Computed values

We ran r2SCAN+rVV10 on the (010) surface of Sc5SbTe5 (C2/m) and found that its E$_{surf}$ is 0.50 J m-2.
We ran r2SCAN on Ti$_2$ClF$_7$ (C2/c, no. 15) and found that its mass per unit volume is 2.75 g cm⁻³ and its atomization energy per atom is 5.07 eV per atom.
When PbSn$_3$Te$_4$ (Pm$\bar{3}$m, no. 221) is calculated with r2SCAN+rVV10, the magnetization M is 0.00 μB per atom.
When RbSrBi (P4/nmm, no. 129) is calculated with r2SCAN+rVV10, the mass per unit volume is 4.51 g cm⁻³, the formation energy ΔE$_{cp}$ relative to the most competing phases is 25 meV/atom and the atomization energy per atom is 2.63 eV per atom.
When BaPd$_5$ (P6/mmm, no. 191) is calculated with r2SCAN, the mass per unit volume is 9.58 g cm⁻³, the formation energy ΔE$_{cp}$ relative to the most competing phases is -15 meV/atom, the atomization energy per atom is 4.12 eV per atom and the total DOS at the Fermi energy is 0.91 per eV per atom. In experiments on BaPd5 (P6/mmm), the density is 9.66 g/cm³ (CaCu5 type, X-ray density, X-ray powder diffraction).
We ran r2SCAN on BaLa2O4 (Pnma) and found that its magnetization M is 0.00 μB per atom.
We ran r2SCAN on a Ni$_3$Se$_8$(10$\bar{1}$0) slab (R$\bar{3}$, no. 148) (slab: large) and found that its r2SCAN-calculated hydrogen adsorption energy ΔE_H is -0.12 eV, its OOH adsorption energy (r2SCAN) is 4.23 eV and its difference in adsorption energy (H minus OOH) at the r2SCAN level is -4.35 eV.
When Bi2Mo3O12 (Pbcn) is calculated with HSE06, the computed band gap is 4.36 eV. In experiments on Bi2Mo3O12 (P21/c), the band gap is 2.88 eV.
We ran r2SCAN on Ga3O4F (Pnnm) and found that its bulk modulus B is 122 GPa.
We ran PBEsol on AgIn$_{26}$As$_{26}$I (R3m, no. 160) and found that its bulk modulus B is 54 GPa.
When Li$_2$PdAl (P4$_2$/mmc, no. 131) is calculated with r2SCAN, the average volume per atom is 14.0 A^3/atom. As measured, Li2PdAl (F-43m) has a volume of 13.72 Å³/atom (diffraction).
When Cs$_8$TaMo$_3$O$_{16}$ (P$\bar{1}$, no. 2) is calculated with r2SCAN+U, the shear modulus G is 7 GPa and the Young's modulus E is 18 GPa.